First-principles data

We ran hybrid DFT (HSE06) on Sn3HgS4 [Cmmm] and found that its volume is 23.5 Å³/atom.

We ran HSEsol on hexagonal ScCuIn [P63/mmc, no. 194] and found that its volume is 18.4 Å³/atom.

When rhombohedral Sn2GeSi [R3m, no. 160] (+3% isotropic strain within the (0001) plane) is calculated with DFT (LDA), the volume is 28.6 Å³/atom.

When FrRb3TeSe [I212121] is calculated with MS0, the volume is 50.6 Å³/atom.

When trigonal HfTi3Si2C6 [P3m1, no. 156] is calculated with DFT (r2SCAN), the volume is 12.6 Å³/atom.

We ran DFT-PBEsol on tetragonal indium orthoarsenate [I-4, no. 82] and found that its volume is 18.6 Å³/atom.

We ran r2SCAN+SOC on trigonal Hg4Zn2S3Se3 [P3m1, no. 156] and found that its volume is 25.3 Å³/atom.

When rhombohedral TiAs2S6 [R3, no. 146] is calculated with HSE06+D3, the volume is 24.4 Å³/atom.

When monoclinic La4RuIrAg2 [Pm, no. 6] is calculated with PET-OMat-S (machine-learned potential), the volume is 27.0 Å³/atom.

When monoclinic ZrTiN2 [C2/m, no. 12] is calculated with DFT-PBEsol (remark: doubtful: it relaxed to a cell whose proportions differ from the given one's by over 8%), the volume is 10.6 Å³/atom.

We ran PET-OMat-S (machine-learned potential) on orthorhombic Fe6InPb5 [Imm2, no. 44] and found that its volume is 19.8 Å³/atom.

We ran r2SCAN+D3(BJ) on TaNbF8 [Cmmm] and found that its volume is 13.2 Å³/atom.

When cubic MgCd3Te4 [P-43m, no. 215] is calculated with MACE-MPA-0 (machine-learned potential), the volume is 36.3 Å³/atom.

We ran DFT (r2SCAN) on D022 Pd3In and found that its volume is 16.0 Å³/atom.

We ran DFT-PBEsol on L12-ordered Fe3Pt (+1.2% isotropic strain within the (110) plane) and found that its volume is 12.6 Å³/atom. Experimentally, unstrained Fe3Pt (Pm-3m) has a volume of 12.97 Å³/atom (diffraction).

When monoclinic lead metastannate [C2/m, no. 12] is calculated with rVV10, the volume is 16.0 Å³/atom. When PbSnO3 (Fd-3m) is measured, the volume is 15.39 Å³/atom (diffraction).

When orthorhombic HfSn2SiO8 [Cmm2, no. 35] is calculated with PET-OMAD-S (machine-learned potential), the volume is 11.1 Å³/atom.

We ran DFT (r2SCAN) on K3RbCl4 [Cmmm] and found that its volume is 32.4 Å³/atom.

We ran r2SCAN+SOC on monoclinic Y6In2GaP3 [C2/m, no. 12] (+1% isotropic strain within the (010) plane) and found that its volume is 26.0 Å³/atom.

When KLiPdCl6 [P312] (-0.8% biaxial strain in the (11-20) plane) is calculated with PET-OMat-S (machine-learned potential), the volume is 27.6 Å³/atom.

When tetragonal Cd2Zn3Te5 [I-4m2, no. 119] is calculated with DFT (LDA), the volume is 29.0 Å³/atom.

When Cd3ZnSe3Te [Cm] is calculated with hybrid DFT (HSE06), the volume is 29.0 Å³/atom.

We ran hybrid DFT (HSE06) on monoclinic In3Se2S2 [C2/m, no. 12] (-1.5% isotropic strain within the (001) plane) and found that its volume is 23.5 Å³/atom.

When c-boron monoarsenide ([001] axis strained uniaxially by +3%) is calculated with GFN1-xTB (tight binding), the volume is 13.3 Å³/atom. In the lab, unstrained BAs (F-43m) shows a volume of 13.63 Å³/atom (diffraction).